At the PBE+D3(BJ) level, Mo2SSe3 in P-6m2, hexagonal shows an atomic volume of 19.1 A^3/atom.

According to PET-OMat-S (machine-learned potential), enargite Cu3AsS4 (+1% (001) biaxial strain) has an atomic volume of 18.9 A^3/atom. Experimentally, unstrained Cu3AsS4 (Pmn21) has a volume of 18.46 Å³/atom (diffraction).

At the EAM (force field) level, CoCu3 in Pmm2 shows a polycrystalline shear modulus in the Voigt-Reuss-Hill approximation of 53.01 GPa, a Young's modulus E in the Hill approximation of 140.7 GPa, a Poisson's ratio (Voigt–Reuss–Hill average) of 0.327, a polycrystalline longitudinal sound velocity of 4.837 km s⁻¹, a polycrystalline transverse sound velocity of 2.453 km s⁻¹ and a Debye temperature from elastic constants of 359.9 K.

At the r²SCAN level, Li4Fe3WO8 in R-3m, rhombohedral shows a maximum local spin moment of 3.670 μB.

According to PBE0, rock-salt AgBr (at 4 GPa) has a calculated lowest direct bandgap of 4.545 eV. Experimentally, AgBr (phase not stated) at ambient pressure has a smallest direct gap of 4.44 eV (4.2 K, exciton peak plus binding energy, optical absorption).

According to GGA-PBE, VNi4Ga in P63mc, hexagonal has a formation energy per atom of -0.10 eV/atom.

According to HSE, InAlAsBi in P3m1, trigonal (lattice fixed to that of InAlAsSb) has a calculated band-gap energy of 0.00 eV.

According to r²SCAN, SnWO5 in Cm (-0.75% biaxial strain in the (001) plane) (remark: doubtful: the cell may not be fully relaxed) has a hole effective mass (harmonic mean over directions) of 5.800 mₑ, an E_strained − E_unstrained of 1.848 meV atom⁻¹ and a mean in-plane normal stress in the tension-positive convention of -1.351 GPa.

At the PBE+D3(BJ) level, Sn3SiO8 in Immm (Imm2 order) (remark: doubtful: it includes the strain energy of another functional's geometry) shows an energy relative to the ordered Immm structure of -0.044 meV atom⁻¹.

According to DFT-LDA, 1T-PtSe2 in P-3m1, trigonal (-1.5% (0001) biaxial strain) (remark: without LO-TO splitting) has a highest phonon wavenumber at q = 0 (without LO–TO splitting) of 226 cm^-1.

According to rev-vdW-DF2, PbSnSSe in Amm2, orthorhombic has an atomic volume of 26.5 A^3/atom.

At the HSE06@PBE level, GeSi3O8 in P3, trigonal shows a calculated lowest direct bandgap of 6.353 eV.

At the rev-vdW-DF2 level, Hf2Si3C4Ge in R3m (+3% biaxial strain in the (0001) plane) shows a unit-cell parameter a of 3.288 Å, a c-axis length of 45.79 Å, a density of 6.530 g/cm³, a mean NN distance of 2.020 Å, a minimum first-shell distance around Hf of 2.076 Å and a largest Hf–ligand distance in the first coordination shell of 2.247 Å.

At the GGA-PBE level, MnTe in Fm-3m, cubic (at 3 GPa) shows a density of 6.709 g/cm³, a mean NN distance of 2.827 Å and a minimum distance from Mn to any other atom of 2.827 Å. In the lab, MnTe (hexagonal, P63/mmc) at ambient pressure shows a density of 6 g/cm³ (298 K).

According to r²SCAN, In3GaO6 in R3, rhombohedral (-1% (0001) biaxial strain) has an E_strained − E_unstrained of 2.964 meV atom⁻¹ and a mean in-plane normal stress in the tension-positive convention of -3.776 GPa.

At the LAK level, Co4NiGe in P-6m2, hexagonal shows a density of states N(E) averaged over approximately EF ± 0.2 eV of 0.888 states/eV per atom, a spin polarization P close to the Fermi level of -60.85 % and a maximum local spin moment of 1.982 μB.